First-principles data

We ran r2SCAN meta-GGA on Er2PtS in Cmcm and found that its volume per atom is 21 Å³/atom. When bixbyite indium(III) oxide in Ia-3 (ISPIN = 1) is calculated with r2SCAN+rVV10, the volume per atom is 13 Å³/atom. In experiments on In2O3 (Ia-3), the volume is 12.94 Å³/atom (diffraction). We ran r2SCAN meta-GGA on NaCaAsO4 in Cmcm and found that its volume per atom is 14 Å³/atom. When NaCaAsO4 (Pnma) is measured, the volume is 14.32 Å³/atom (173 K, diffraction). We ran r2SCAN meta-GGA on TaNiAl in F-43m and found that its volume per atom is 16 Å³/atom. We ran DFT (PBEsol) on HfZr3N2 in P-3m1 and found that its volume per atom is 16 Å³/atom. When LaBi3Ni4O12 in P1 is calculated with r2SCANh, the volume per atom is 12 Å³/atom. We ran r2SCAN meta-GGA on Sr2NdBiO6 in P21/c and found that its volume per atom is 16 Å³/atom. When Sr2NdBiO6 (P21/c) is measured, the volume is 15.40 Å³/atom (diffraction). We ran r2SCANh on Ti15WS32 in R-3m (ISPIN = 1) and found that its volume per atom is 20 Å³/atom.